Compound & Space group & Theory & Remark & Result & observed \\
\hline
Cr10Rh3Al2 & I4/mmm & DFT (r2SCAN) & the magnetic order is undecided & maximum local magnetic moment 2.90 μB; μ_0M_s 0.45 T; absolute value of the spin polarization at E$_F$ 67 % & - \\
GdBi$_{23}$TeSe$_{29}$S$_6$ & Cm & r2SCAN+rVV10 & the magnetic order is undecided & maximum local magnetic moment 6.98 μB; μ_0M_s 0.05 T; FM stabilisation energy against the most favourable competing order 0.0 meV per magnetic atom & - \\
CuInUS$_3$ & Cmcm & r2SCAN+rVV10 & the magnetic order is undecided & maximum local magnetic moment 1.92 μB; μ_0M_s 0.17 T; FM stabilisation energy against the most favourable competing order -12 meV per magnetic atom & - \\
Sr$_2$CuO$_3$ (distrontium cuprate) & Immm & r2SCAN+U & - & maximum local magnetic moment 0.53 μB; μ_0M_s 0.00 T; FM stabilisation energy against the most favourable competing order -175 meV per magnetic atom & ordered moment = 0.06 μB (for Cu, by neutron diffraction, on a single crystal) \\
Mn2ScSbO6 & R3 & r2SCAN+U & - & maximum local magnetic moment 4.18 μB; μ_0M_s 0.00 T; FM stabilisation energy against the most favourable competing order -16.5 meV per magnetic atom & ordered moment = 4.62 μB (for Mn, 4 K, neutron powder diffraction) \\
Na4InO & F-43m & DFT (r2SCAN) & - & maximum local magnetic moment 0.12 μB; μ_0M_s 0.04 T; absolute value of the spin polarization at E$_F$ 85 %; FM stabilisation energy against the most favourable competing order 12 meV per magnetic atom & - \\
Mn$_2$Bi & Cmcm & DFT (r2SCAN) & - & maximum local magnetic moment 3.78 μB; μ_0M_s 0.00 T; absolute value of the spin polarization at E$_F$ 0.00 %; FM stabilisation energy against the most favourable competing order -187 meV per magnetic atom & - \\
NaF$_2$ & Pnnm & hybrid DFT (HSE06) & the magnetic order is undecided & maximum local magnetic moment 0.48 μB; μ_0M_s 0.28 T; FM stabilisation energy against the most favourable competing order 1 meV per magnetic atom & - \\